According to DFT-PBEsol, Al2NP [R3m] has a B0 of 113 GPa.

At the DFT-PBEsol level, Na2TiO3 [C2/c] shows a distance from titanium to the closest atom in its first coordination shell of 1.972 Å and a longest Ti bond length in the first coordination shell of 2.011 Å.

According to DFT-r2SCAN, zinc-blende mercuric selenide has a cell volume per atom of 30 A^3/atom. When it is measured, the volume is 27.98 Å³/atom (diffraction).

According to DFT-PBEsol, Cu3Ti-type Cu3Sn (-1.2% biaxial strain parallel to (001)) has a longest Sn bond length in the first coordination shell of 2.768 Å and a relative change in the (001) interplanar spacing of 1.686 %.

According to DFT-PBEsol, ordered In1.5Ga0.5O3 [R3] (+2.4% biaxial strain parallel to (11-20), zero out-of-plane strain) has a mean in-plane normal stress in the tension-positive convention of 8.096 GPa.

At the AM05 level, Mg2GeSnO6 [Cc] (+1.5% biaxial strain parallel to (100)) shows a calculated band gap Eg of 2.1 eV.

At the rev-vdW-DF2 level, tin(IV) chloride [P-43m] shows a calculated band gap Eg of 2.6 eV.

According to SevenNet-l3i5 (machine-learned potential), CoNiAl2 [P4/mmm] has a cell volume per atom of 12 A^3/atom.

According to DFT-HSE06, rutile titania has a calculated band gap Eg of 3.3 eV. In experiments on it, the band gap is 3.05 eV (rutile, 298 K).

According to DFT (LDA), BiTaTe4 [P2/m] has a mean density of states in a window of roughly ±0.2 eV centred on EF of 0.308 states/eV per atom.

According to DFT-PBEsol, Cd3Se2Te [P3m1] (+2% biaxial strain parallel to (0001)) has a ΔE vs. the undeformed cell of 5.815 meV per atom and a mean in-plane normal stress in the tension-positive convention of 1.530 GPa.

According to DFT-PBEsol, CdZnMn4O8 [F222] (+1.5% biaxial strain parallel to (001)) has a cell length a of 8.135 Å, a b of 8.291 Å, a c-axis lattice parameter of 9.374 Å, a ρ of 5.522 g cm⁻³, a mean nearest-neighbour (NN) spacing of 1.932 Å and a distance from oxygen to the closest atom in its first coordination shell of 1.903 Å.

At the GW (G0W0 from LDA) level, t-hafnia shows a calculated smallest direct gap of 6.544 eV. Measurements on HfO2 (phase not stated) find a smallest direct gap of 5.9 eV.

According to DFT-PBEsol, Cs2Pb2Cl5Br [Cmmm] (shear strain of +1.5% between the [010] and [100] directions) has a ΔE vs. the undeformed cell of 0.079 meV per atom and a tangential stress of 0.044 GPa.

According to MACE-MPA-0 (machine-learned potential), Ti6IrAu [Pm-3] has an enthalpy of formation of -0.5 eV per atom.

At the DFT (LDA) level, Ni3Hg2Ga [P4/mmm] shows a mean density of states in a window of roughly ±0.2 eV centred on EF of 0.570 states/eV per atom.

At the DFT-PBEsol level, lanthanum gallate [Imma] (remark: doubtful: it includes the strain energy of another functional's geometry) shows a structural energy difference relative to the R-3c form of -0.63 meV per atom.

At the DFT-r2SCAN level, MgCd3S2Se2 [Amm2] (+2.4% biaxial strain in the (010) plane) shows a calculated band gap Eg of 1.5 eV.

According to DFT-PBE, Ag3Cu3Sn2 [Pm] (+3% uniaxial strain along [100]) has a longest Ag bond length in the first coordination shell of 3.354 Å and a mean lateral strain ε_lat of -1.259 %.

At the GFN1-xTB (tight binding) level, ordered Ge0.3Si0.7 [Imm2] (+1.5% biaxial strain parallel to (001)) shows an effective mass of electrons of 0.40 m_0.

According to DFT-r2SCAN, Sc2InGaO6 [R3] has a calculated band gap Eg of 4.0 eV.

According to DFT (LDA), fluorite-type niobium dihydride has a mean density of states in a window of roughly ±0.2 eV centred on EF of 0.314 states/eV per atom, a mean carrier speed at the Fermi energy of 5.663 10⁵ m/s, an arithmetic mean of the Voigt and Reuss shear moduli of 83.68 GPa, a VRH Young's modulus of 220.3 GPa, a C11 of 297.1 GPa and a C12 of 151.6 GPa.

According to DFT-PBEsol, ordered Si0.5Ge0.5 [R-3m] (+1% biaxial strain parallel to (0001)) has a cell length a of 3.972 Å, a c-axis lattice parameter of 19.14 Å, a ρ of 3.837 g cm⁻³, a mean nearest-neighbour (NN) spacing of 2.386 Å, a distance from germanium to the closest atom in its first coordination shell of 2.423 Å and a longest Ge bond length in the first coordination shell of 2.466 Å.

At the DFT-PBEsol level, zirconium(IV) nitride [Fd-3m] shows a calculated smallest direct gap of 0.681 eV. Experiment gives Zr3N4 (cubic Th3P4 type, I-43d) a band gap of 1.6 eV (direct; spectroscopy combined with theory, soft X-ray spectroscopy).